compound, space group, system, measured, theory, remark, result
Bi2FeInO6, "R3, #146", -, -, LDA+U, doubtful, hole effective mass (harmonic mean over directions) 2.922 mₑ
Sr2SnRuO6, "I4/m, #87", -, -, LDA, -, density of states within about 0.2 eV of the Fermi energy 0.508 states/eV per atom; spin polarization ratio near the Fermi energy -93.43 %; maximum site-projected spin moment 1.369 μB
MgSn3O4, "Cm, #8", -, -, LDA, -, calculated lowest direct bandgap 1.379 eV
YSc2AlN4, "I4/mmm, #139", -, -, PET-OMat-S (machine-learned potential), -, cell volume per atom 11.8 A^3/atom
WMo3S8, "P-6m2, #187", -1% biaxial strain in the (0001) plane, -, GFN1-xTB (tight binding), doubtful: it relaxed to a cell whose proportions differ from the given one's by over 8%, cell volume per atom 17.3 A^3/atom
LiAlSi2N4, "I-4, #82", -, -, HSE06@PBE, -, calculated band gap Eg 4.62 eV
HfPtS2Se2, "P2/m, #10", -, -, LDA, -, cell volume per atom 20.7 A^3/atom
ZnTe, "F-43m, #216", -, bulk modulus 50.9 GPa, PBEsol, -, B0 51 GPa
WSeTe, P-3m1, -1% biaxial strain in the (0001) plane, -, r2SCAN+D3(BJ), without LO-TO splitting, highest-frequency Γ mode without LO–TO splitting 288 cm^-1
Mg2PdIn, "F-43m, #216", -, -, MACE-MPA-0 (machine-learned potential), without LO-TO splitting, highest-frequency Γ mode without LO–TO splitting 266 cm^-1
TiMoN2, "P-3m1, #164", +1% uniaxial strain along [1-100], -, PBE, -, cell length a 2.884 Å; c 5.562 Å; density ρ 7.165 g/cm³; mean NN distance 2.149 Å; d_min(N–first shell) 2.134 Å; longest N bond length in the first coordination shell 2.197 Å
gray tin (Sn), -, -, -, PBEsol, -, density of states within about 0.2 eV of the Fermi energy 0.062 states/eV per atom
Ti2CN, Pmmn, +1.6% uniaxial strain along [100], -, PBEsol, -, calculated band gap Eg 0.00 eV
Ag7In3, "P3m1, #156", +1.6% uniaxial strain along [0001], -, PBE, -, calculated band gap Eg 0.00 eV
orthorhombic La2TiO5, -, +2.4% uniaxial strain along [100], -, r2SCAN, -, calculated band gap Eg 3.81 eV
B2 FeAl, -, +2% biaxial strain in the (110) plane, unstrained FeAl (Pm-3m): volume 12.32 Å³/atom (diffraction), PBEsol, -, cell volume per atom 11.9 A^3/atom